## trirutile MgBi₂O₆
GW (G0W0 from HSE06) results
computed E_g (direct): 1.59 eV
VBM quasiparticle weight Z: 0.74
quasiparticle weight at the conduction band minimum: 0.80
computed energy gap including spin-orbit interaction: 1.63 eV
computed smallest same-k valence-to-conduction gap with SOC: 1.63 eV
observed: band gap = 1.61 eV (trirutile), band gap = 1.8 eV (powder, optical band gap)

## monoclinic Ta₄TiBa₃O₁₅ (space group Pc, No. 7)
HSE06 results
computed E_g (direct): 4.46 eV
computed energy gap including spin-orbit interaction: 3.85 eV
computed smallest same-k valence-to-conduction gap with SOC: 4.39 eV

## KMnPuTe3 (space group P21/m)
HSE06 results
computed E_g (direct): 1.86 eV

## monoclinic U₂PaTl₂Se₆ (space group C2/m, No. 12)
HSE06 results
computed E_g (direct): 1.16 eV